gamma titanium aluminide / DFT (r2SCAN) / average volume per atom 16 Å3/atom
TiNbB4 [P6/mmm] / DFT (r2SCAN) / average volume per atom 9 Å3/atom
hexagonal Zr₃IrTe₃ [#176] / r2SCAN+rVV10 / average volume per atom 30 Å3/atom
hexagonal Ca₂Cu₂I [#187] / DFT (r2SCAN) / average volume per atom 26 Å3/atom
Ni2BeP2 [I4/mmm] / DFT (r2SCAN) / average volume per atom 12 Å3/atom
CsRbCl2 [P4/mmm] / r2SCAN+rVV10 / average volume per atom 32 Å3/atom
tetragonal AlGe₃Si₆ [#119] / DFT (r2SCAN) / average volume per atom 21 Å3/atom
HfSnO4 [P21212] / DFT (r2SCAN) / average volume per atom 12 Å3/atom
tetragonal Pt₃Ga [#127] / DFT (r2SCAN) / average volume per atom 15 Å3/atom; vs expt.: volume = 14.76 Å³/atom (diffraction)
tetragonal SrBiO₂Cl [#107] / hybrid DFT (HSE06) / average volume per atom 20 Å3/atom
monoclinic KSbO₂ [#15] / r2SCAN+rVV10 / average volume per atom 18 Å3/atom
monoclinic Na₃LuF₆ [#8] / r2SCAN+rVV10 / average volume per atom 13 Å3/atom